Calculated properties

In the lab, AgGaTe2 (I-42d) shows a band gap of 1.32 eV. an optimally tuned hybrid with spin-orbit coupling gives chalcopyrite AgGaTe2 a calculated band gap of 1.21 eV.
r2SCAN+rVV10 predicts that LaBi3Ti3O12 (Pc) has a calculated band gap of 2.83 eV.